DFT results

| formula | symmetry | case | theory | remark | result | expt. |
|---|---|---|---|---|---|---|
| magnesium aluminate spinel | - | (110)-plane biaxial strain: -1% | MACE-MPA-0 (machine-learned potential) | - | mean atomic volume 9.6 Å^3/atom | unstrained MgAl2O4 (Fd-3m): volume = 9.42 Å³/atom (diffraction) |
| CaAuAs | P63mc, hexagonal | - | SevenNet-l3i5 (machine-learned potential) | - | B0 51 GPa | - |
| PbCd2Te3 | P3m1 | - | DFT-HSE06 | - | mean atomic volume 39.1 Å^3/atom | - |
| Cs2CrOBr5 | I4mm | - | CHGNet 0.3.0 (machine-learned potential) | - | elastic constant C44 2.31 GPa; Poisson's ratio (Hill) 0.403; longitudinal acoustic velocity (polycrystalline average) 1.829 km s⁻¹; aggregate shear-wave velocity VS 0.739 km s⁻¹; Debye temperature ΘD from the average sound velocity 76.48 K | - |
| HfSiO4 | Cmmm | -1.2% biaxial strain in the (010) plane | DFT-HSE06 | - | calculated energy gap 3.63 eV | unstrained HfSiO4 (amorphous): band gap = 6.0 eV |
| sodium hydrogen selenide | P21/m, monoclinic | - | PET-MAD-S 1.6 (machine-learned potential) | - | enthalpy of formation -0.69 eV per atom | NaHSe (II, R-3m): formation enthalpy = -116.3 kJ/mol |
| VSe2 | P-3m1 | spins ferromagnetic | rev-vdW-DF2 | - | lattice parameter a 3.326 Å; unit-cell parameter c 6.152 Å; density ρ 5.885 g/cc; nearest-neighbor distance averaged over all atoms 2.482 Å | VSe2 (P-3m1): a = 3.352 Å |
| PbLa2O4 | Fd-3m, cubic | in the BaLa2O4 lattice | DFT-PBEsol | - | calculated energy gap 2.81 eV | - |
| moganite (silica) | - | +1.6% biaxial (010) strain at constant perpendicular cell length | DFT-r2SCAN | - | nearest-neighbor distance averaged over all atoms 1.613 Å; minimum first-shell distance around O 1.612 Å; largest O–ligand distance in the first coordination shell 1.623 Å | - |
| InScN2 | Pmc21, orthorhombic | - | PET-OMAD-S (machine-learned potential) | - | enthalpy of formation -0.89 eV per atom | - |
| IrRuRh4Ni2Al8 | Imm2 | - | DFT-r2SCAN | - | N(E) within ~0.4 eV of EF 0.359 states/eV per atom | - |
| MnFePt2Ni4 | Pmm2, orthorhombic | (001)-plane biaxial strain: +0.8% | DFT-PBEsol | - | N(E) within ~0.2 eV of EF 0.846 states/eV per atom; spin polarization ratio near the Fermi energy -19.56 %; highest spin magnetic moment among all atomic sites 3.366 μB; ΔE vs. the undeformed cell 1.264 meV atom⁻¹; mean in-plane stress (negative in compression) 2.171 GPa | - |
| tristrontium tungstate | C2/m, monoclinic | (010)-plane biaxial strain: -1% | MS2 | - | mh* (harmonic average over directions) 2.859 m_0 | - |
| WSn2S3Te2Se | Cm | - | DFT-HSE06 | - | calculated energy gap 0.00 eV | - |
| Fe2Mo | P63/mmc, hexagonal | +1.5% biaxial (11-20) strain at constant perpendicular cell length | MACE-MPA-0 (machine-learned potential) | - | ΔE vs. the undeformed cell 8.180 meV atom⁻¹; mean in-plane stress (negative in compression) 6.638 GPa | - |
| Rh4Fe | R-3m, rhombohedral | - | PET-OMat-S (machine-learned potential) | - | B0 174 GPa | - |
| Cd6S5Te | R3, rhombohedral | -0.5% [1-100] uniaxial strain | EV93 | - | mh* (harmonic average over directions) 0.521 m_0 | - |
| WTiSe3Te | P-3m1 | - | r2SCAN+rVV10 | - | density ρ 7.245 g/cc; nearest-neighbor distance averaged over all atoms 2.586 Å; lattice parameter a 3.454 Å; unit-cell parameter c 26.45 Å; Ti-site bond length averaged over the 6 nearest neighbours 2.563 Å | - |
| FeCoSi | Pnma, orthorhombic | +2.4% biaxial (010) strain at constant perpendicular cell length | DFT-PBEsol | - | nearest-neighbor distance averaged over all atoms 2.334 Å; minimum first-shell distance around Co 2.300 Å; largest Co–ligand distance in the first coordination shell 2.781 Å | - |
| Ta3TiC2Ge2 | P3m1, trigonal | - | DFT-PBEsol | without LO-TO splitting | highest Γ-point phonon frequency 678 cm-1 | - |
| CaCoSb2 | P4/nmm, tetragonal | P = 4 GPa | DFT-PBEsol | - | mean atomic volume 21.0 Å^3/atom | - |
| VMo2NbO8 | P2/m, monoclinic | - | PET-MAD-S 1.6 (machine-learned potential) | - | mean atomic volume 10.8 Å^3/atom | - |
| MgHg3Te4 | P-43m, cubic | - | DFT (LDA) | - | mean atomic volume 33.3 Å^3/atom | - |
| HfSnO4 | Pmn21, orthorhombic | +2% [001] uniaxial strain | HSE06@PBE | - | calculated energy gap 4.08 eV | - |
| C2H10N2O5 | P21212 | - | rVV10 | - | calculated energy gap 3.32 eV | - |
| SnGeSeTe | Pm, monoclinic | (001)-plane biaxial strain: +1.5% | r2SCAN+rVV10 | - | largest Ge–ligand distance in the first coordination shell 2.776 Å; (001) out-of-plane strain -0.666 % | - |
| 2H-niobium disulfide | - | - | RPA@r2SCAN | doubtful: a label or description may not fit the structure that was computed | total energy with respect to the R3m structure -11.82 meV atom⁻¹ | - |
| HgMg4Se2Te3 | R3m, rhombohedral | +1.6% [11-20] uniaxial strain | DFT-r2SCAN | - | calculated direct band gap 1.153 eV | - |
| HgS | P63/mmc | - | MS0 | doubtful: it relaxed to a cell whose proportions differ from the given one's by over 8% | enthalpy of formation -0.07 eV per atom | HgS (P3121): formation enthalpy = -58.2 kJ/mol, or -0.302 eV/atom (298 K, red form) |
| Au9In3Bi2Sb | R3, rhombohedral | P = 4 GPa | DFT-r2SCAN | - | calculated energy gap 0.00 eV | - |
| HfRuGe | Pnma, orthorhombic | - | DFT-r2SCAN | - | mean atomic volume 16.4 Å^3/atom | - |
| MgZn3S2TeSe | Pm, monoclinic | - | DFT (LDA) | - | conduction-band effective mass 0.15 m_0 | - |